DFT results

crystal & space group & system & experiment & functional & remark & result \\
\hline
intermetallic Au$_2$AgZn$_4$ & No. 166 & in the Au$_2$CuZn$_4$ lattice & - & GGA-PBEsol & - & phonon contribution to the basal-plane electrical resistivity at room temperature 6.207 μΩ-cm; c-axis resistivity due to electron-phonon scattering at room temperature 11.12 μΩ-cm; λ$_{ep}$ 0.342; electron mean free path λ (300 K) 16.36 nm \\
intermetallic AgTaW$_2$Mo$_4$ & No. 123 & - & - & r²SCAN & - & phonon contribution to the basal-plane electrical resistivity at room temperature 25.70 μΩ-cm; c-axis resistivity due to electron-phonon scattering at room temperature 23.23 μΩ-cm; λ$_{ep}$ 0.421; electron mean free path λ (300 K) 5.803 nm \\
TiIr2Au & P4/mmm & on the lattice of TiIr2Cu & - & r²SCAN & - & phonon contribution to the basal-plane electrical resistivity at room temperature 12.30 μΩ-cm; c-axis resistivity due to electron-phonon scattering at room temperature 15.31 μΩ-cm; λ$_{ep}$ 0.273; electron mean free path λ (300 K) 8.750 nm \\
zirconium nickel antimonide (ZrNiSb) & No. 186 & in the TiNiSb lattice & - & r²SCAN & - & phonon contribution to the basal-plane electrical resistivity at room temperature 114.6 μΩ-cm; c-axis resistivity due to electron-phonon scattering at room temperature 18.19 μΩ-cm; λ$_{ep}$ 0.266; electron mean free path λ (300 K) 6.746 nm \\
intermetallic BaAg$_2$Sn & No. 166 & - & - & r²SCAN & - & phonon contribution to the basal-plane electrical resistivity at room temperature 24.28 μΩ-cm; c-axis resistivity due to electron-phonon scattering at room temperature 116.0 μΩ-cm; λ$_{ep}$ 0.473; electron mean free path λ (300 K) 7.328 nm \\
intermetallic Hf$_4$Al$_3$ & No. 191 & - & - & GGA-PBEsol & - & phonon contribution to the basal-plane electrical resistivity at room temperature 31.73 μΩ-cm; electron mean free path λ (300 K) 9.399 nm \\
Hf$_3$TiC$_2$Si$_2$ & No. 156 & - & - & r²SCAN & - & phonon contribution to the basal-plane electrical resistivity at room temperature 27.37 μΩ-cm; c-axis resistivity due to electron-phonon scattering at room temperature 33.19 μΩ-cm; λ$_{ep}$ 0.583; electron mean free path λ (300 K) 5.311 nm \\
intermetallic Zr$_2$NbAu & No. 123 & - & - & r²SCAN & - & phonon contribution to the basal-plane electrical resistivity at room temperature 31.32 μΩ-cm; c-axis resistivity due to electron-phonon scattering at room temperature 34.59 μΩ-cm; λ$_{ep}$ 0.791; electron mean free path λ (300 K) 3.112 nm \\
IrCu4Al5 & P4/m & - & - & r²SCAN & - & phonon contribution to the basal-plane electrical resistivity at room temperature 14.66 μΩ-cm; c-axis resistivity due to electron-phonon scattering at room temperature 13.31 μΩ-cm; λ$_{ep}$ 0.427; electron mean free path λ (300 K) 11.69 nm \\
C15 ZrCo2 & Fd-3m & -0.8% uniaxial strain along [001] & - & r²SCAN & - & phonon contribution to the basal-plane electrical resistivity at room temperature 44.92 μΩ-cm; c-axis resistivity due to electron-phonon scattering at room temperature 45.36 μΩ-cm; λ$_{ep}$ 0.557; electron mean free path λ (300 K) 2.074 nm \\
hafnium antimonide (HfSb$_2$) & No. 129 & - & - & GGA-PBEsol & - & phonon contribution to the basal-plane electrical resistivity at room temperature 24.11 μΩ-cm; c-axis resistivity due to electron-phonon scattering at room temperature 115.2 μΩ-cm; λ$_{ep}$ 0.542; electron mean free path λ (300 K) 6.496 nm \\
zirconium tantalum boride (ZrTaB$_4$) & No. 191 & (2,2) superlattice & - & GGA-PBEsol & - & phonon contribution to the basal-plane electrical resistivity at room temperature 7.489 μΩ-cm; c-axis resistivity due to electron-phonon scattering at room temperature 16.20 μΩ-cm; λ$_{ep}$ 0.321; electron mean free path λ (300 K) 14.77 nm \\
Ta4Al3 & P6/mmm & - & - & GGA-PBEsol & - & phonon contribution to the basal-plane electrical resistivity at room temperature 66.98 μΩ-cm; c-axis resistivity due to electron-phonon scattering at room temperature 45.75 μΩ-cm; λ$_{ep}$ 0.882; electron mean free path λ (300 K) 2.381 nm \\
intermetallic MgY$_2$Ag & No. 99 & - & - & r²SCAN & doubtful & phonon contribution to the basal-plane electrical resistivity at room temperature 133.8 μΩ-cm; c-axis resistivity due to electron-phonon scattering at room temperature 223.9 μΩ-cm; λ$_{ep}$ 1.774; electron mean free path λ (300 K) 1.077 nm \\
ZrTi3Zn4 & P4mm & - & - & r²SCAN & - & phonon contribution to the basal-plane electrical resistivity at room temperature 41.76 μΩ-cm; c-axis resistivity due to electron-phonon scattering at room temperature 83.93 μΩ-cm; electron mean free path λ (300 K) 3.249 nm \\
TaRh2Ga & P4/mmm & on the lattice of VRh2Ga & - & GGA-PBEsol & - & phonon contribution to the basal-plane electrical resistivity at room temperature 8.120 μΩ-cm; c-axis resistivity due to electron-phonon scattering at room temperature 7.145 μΩ-cm; λ$_{ep}$ 0.354; electron mean free path λ (300 K) 14.68 nm \\
intermetallic HfNbAg & No. 129 & - & - & r²SCAN & - & phonon contribution to the basal-plane electrical resistivity at room temperature 21.61 μΩ-cm; c-axis resistivity due to electron-phonon scattering at room temperature 44.70 μΩ-cm; λ$_{ep}$ 0.608; electron mean free path λ (300 K) 4.349 nm \\
tantalum niobium hafnium carbide (Ta$_2$Nb$_3$HfC$_6$) & No. 156 & in the Ta$_2$Nb$_3$VC$_6$ lattice & - & GGA-PBEsol & - & phonon contribution to the basal-plane electrical resistivity at room temperature 17.55 μΩ-cm; c-axis resistivity due to electron-phonon scattering at room temperature 19.75 μΩ-cm; λ$_{ep}$ 0.611; electron mean free path λ (300 K) 5.442 nm \\
osmium boride (OsB) & No. 109 & - & - & GGA-PBEsol & - & phonon contribution to the basal-plane electrical resistivity at room temperature 21.33 μΩ-cm; c-axis resistivity due to electron-phonon scattering at room temperature 19.78 μΩ-cm; λ$_{ep}$ 0.521; electron mean free path λ (300 K) 5.151 nm \\
Y$_2$TeSe & No. 99 & in the In$_2$TeSe lattice & - & GGA-PBEsol & - & phonon contribution to the basal-plane electrical resistivity at room temperature 56.85 μΩ-cm; c-axis resistivity due to electron-phonon scattering at room temperature 106.2 μΩ-cm; λ$_{ep}$ 0.923; electron mean free path λ (300 K) 2.653 nm \\
barium gallium silicide (BaGa$_4$Si$_3$) & No. 123 & - & - & GGA-PBEsol & - & phonon contribution to the basal-plane electrical resistivity at room temperature 9.648 μΩ-cm; c-axis resistivity due to electron-phonon scattering at room temperature 68.15 μΩ-cm; λ$_{ep}$ 0.447; electron mean free path λ (300 K) 10.73 nm \\
intermetallic Pt$_3$Sn & No. 194 & in the Ni$_3$Sn lattice & Pt3Sn (Pm-3m): resistivity 162 μΩ cm (film, 60 nm, 295 K, DC transport on a Hall bar) & GGA-PBEsol & - & phonon contribution to the basal-plane electrical resistivity at room temperature 15.53 μΩ-cm; c-axis resistivity due to electron-phonon scattering at room temperature 3.877 μΩ-cm; λ$_{ep}$ 0.232; electron mean free path λ (300 K) 16.27 nm \\
hafnium nitride (Hf$_4$N$_3$) & No. 139 & - & - & r²SCAN & - & phonon contribution to the basal-plane electrical resistivity at room temperature 46.76 μΩ-cm; c-axis resistivity due to electron-phonon scattering at room temperature 42.26 μΩ-cm; λ$_{ep}$ 0.801; electron mean free path λ (300 K) 3.804 nm \\
Ti$_2$CGe MAX phase & - & - & resistivity 30 μΩ cm (211 MAX phase, 300 K) & GGA-PBEsol & - & phonon contribution to the basal-plane electrical resistivity at room temperature 14.95 μΩ-cm; c-axis resistivity due to electron-phonon scattering at room temperature 18.70 μΩ-cm; λ$_{ep}$ 0.315; electron mean free path λ (300 K) 8.768 nm \\